{"formula": "ordered Hf0.75Ti0.25N", "sg": "R-3m, rhombohedral", "xc": "r²SCAN", "formation energy per atom [eV atom⁻¹]": -1.88}
{"formula": "BaZrGe3O9", "sg": "P-6c2", "xc": "r²SCAN", "cell volume per atom [Å³ per atom]": 15.7}
{"formula": "digallium triselenide (Ga2Se3)", "sg": "P3m1, trigonal", "xc": "r2SCAN+rVV10", "formation energy per atom [eV atom⁻¹]": -0.61, "expt.": "Ga2Se3 (phase not stated): formation enthalpy = -406 kJ/mol"}
{"formula": "ordered Cd0.25Zn0.75O", "sg": "Cmcm, orthorhombic", "xc": "HSE06", "calculated band gap [eV]": 1.99, "expt.": "Cd0.25Zn0.75O (alloy, P63mc): band gap = 2.46 eV (film, near-band-edge luminescence)"}
{"formula": "Cu2Ti5O12", "sg": "P2_1/c, monoclinic", "xc": "r2SCAN+U+rVV10", "modulus of elasticity in shear [GPa]": 91, "Young's modulus E [GPa]": 238}
{"formula": "K2MgSiS4", "sg": "I-42m, tetragonal", "xc": "HSE06", "calculated direct band gap [eV]": 4.89}
{"formula": "Ag7CrO12", "sg": "F-43m, cubic", "case": "(100) surface, non-spin-polarized", "xc": "r²SCAN", "surface energy σ [J m⁻²]": 0.74}
{"formula": "Zr2Ni2Sn", "sg": "P4/mbm, tetragonal", "xc": "r²SCAN", "cell volume per atom [Å³ per atom]": 17.1, "expt.": "volume = 17.05 Å³/atom (diffraction)"}
{"formula": "TlIn2O3(OH)3", "sg": "Pnma", "xc": "HSE06+D3", "calculated direct band gap [eV]": 2.88, "calculated band gap including spin-orbit coupling [eV]": 2.88, "density [g/cm³]": 6.97, "energy relative to competing phases [meV per atom]": 9}
{"formula": "barium hexafluoroiridate(IV) (BaIrF6)", "sg": "R-3, rhombohedral", "xc": "r²SCAN", "density [g/cm³]": 6.43, "energy relative to competing phases [meV per atom]": -118, "crystal binding energy relative to isolated atoms [eV atom⁻¹]": 4.53}
{"formula": "Sc3Ti3N5", "sg": "Cm", "xc": "r²SCAN", "formation energy per atom [eV atom⁻¹]": -1.91}
{"formula": "CdAs4", "sg": "P21/c", "xc": "r²SCAN", "modulus of elasticity in shear [GPa]": 21, "Young's modulus E [GPa]": 55}